{"compound": "ScY2", "space_group": "Cmcm", "method": "rev-vdW-DF2", "atomic volume [Å³/atom]": 29.3}
{"compound": "Cd4Se3Te", "space_group": "R3m", "method": "hybrid DFT (HSE06)", "formation energy per atom [eV/atom]": -0.71}
{"compound": "BiCsNa2", "space_group": "Pmmn", "method": "hybrid DFT (HSE06)", "atomic volume [Å³/atom]": 41.4}
{"compound": "Ca2N3Sb", "space_group": "C2/c", "method": "HSEsol+SOC", "calculated bandgap [eV]": 2.55}
{"compound": "BaO4Sn3", "space_group": "P-62c", "method": "PBEsol+D3(BJ)", "electron band mass [m0]": 0.45}
{"compound": "Ba3Cu2Mg2P4", "space_group": "P-3m1", "method": "DFT (r2SCAN)", "formation energy per atom [eV/atom]": -0.99}
{"compound": "La2AgSi", "space_group": "Pmmm", "method": "optB88-vdW", "electronic density of states near the Fermi level (within about 0.2 eV) [states/eV per atom]": 0.806, "average vF [10⁵ m/s]": 3.286}
{"compound": "Ga4Pt2Sc", "space_group": "R-3m", "method": "DFT (PBEsol)", "wavenumber of the lowest-lying optical phonon at the Brillouin zone centre (negative if imaginary) [cm^-1]": 70.96, "basal-plane ρe-ph at 300 K [uOhm cm]": 14.92, "phonon contribution to the c-axis resistivity at 300 K [uOhm cm]": 22.75, "λe-ph": 0.263, "electronic mean free path at T = 300 K [nm]": 12.58}
{"compound": "O6PbRaS", "space_group": "P312", "method": "DFT (r2SCAN)", "electron band mass [m0]": 0.43}
{"compound": "In2SnS", "space_group": "I-42d", "system": "+0.75% biaxial strain in the (001) plane", "method": "DFT (r2SCAN)", "atomic volume [Å³/atom]": 31.3}
{"compound": "AsAu3Te4", "space_group": "I-42m", "method": "DFT (PBEsol)", "formation energy per atom [eV/atom]": 0.07}
{"compound": "P2TaV", "space_group": "P-3m1", "system": "on the lattice of VWP2", "method": "r2SCAN-L", "electronic density of states near the Fermi level (within about 0.2 eV) [states/eV per atom]": 0.515}
{"compound": "Cs2S2Te", "space_group": "Cmc2_1", "method": "DFT (PBEsol)", "remark": "doubtful", "static dielectric constant ε0": 10.4}
{"compound": "MgMo2O4", "space_group": "Fd-3m", "system": "at 6 GPa", "method": "hybrid DFT (HSE06)", "atomic volume [Å³/atom]": 10.6}
{"compound": "Br4I2Rb2Te", "space_group": "C2/m", "system": "on the lattice of K2TeBr4I2", "method": "DFT (PBEsol)", "calculated direct gap Eg,dir [eV]": 1.951}
{"compound": "BrClN2Th2", "space_group": "P4mm", "method": "DFT (PBEsol)", "calculated bandgap [eV]": 2.32}
{"compound": "AuAgCu2", "space_group": "P4/mmm", "method": "DFT (PBEsol)", "C13 [GPa]": 145.7, "C33 [GPa]": 168.2, "C44 [GPa]": 76.76, "ħω_p (directional average) [eV]": 7.827, "basal-plane Drude plasma energy ħω_p [eV]": 7.804, "Drude plasma frequency for light polarized along c [eV]": 7.875}
{"compound": "GeMg2Sb4Si", "space_group": "I-4", "method": "SevenNet-l3i5 (machine-learned potential)", "atomic volume [Å³/atom]": 32.1}
{"compound": "Co4GaY", "space_group": "F-43m", "system": "-3% uniaxial strain along [001]", "method": "DFT (r2SCAN)", "theoretical density [g/cm3]": 7.779, "mean nearest-neighbour distance [Å]": 2.564, "shortest bond length from Co to its first coordination sphere [Å]": 2.436, "longest Co bond length in the first coordination shell [Å]": 2.518, "avg. transverse strain εT [%]": 1.638}
{"compound": "Al3GaIn2P6", "space_group": "P-4m2", "method": "PET-OMAD-S+D3(BJ) (machine-learned potential)", "atomic volume [Å³/atom]": 21.3}
{"compound": "AuCu", "space_group": "Pmmn", "method": "DFT (r2SCAN)", "atomic volume [Å³/atom]": 14.7, "observed": "AuCu (P4/mmm): volume 14.39 Å³/atom (diffraction)"}
{"compound": "GaSe3Y", "space_group": "P3m1", "system": "on the lattice of YInSe3", "method": "r2SCAN+D3(BJ)", "calculated bandgap [eV]": 0.29}
{"compound": "InGa2PSb2", "space_group": "P3m1", "system": "at 6 GPa", "method": "DFT (PBEsol)", "atomic volume [Å³/atom]": 25.1}
{"compound": "Ge6SiO8", "space_group": "F-43m", "method": "hybrid DFT (HSE06)", "calculated direct gap Eg,dir [eV]": 3.679, "50th-percentile optical transition energy [eV]": 7.780}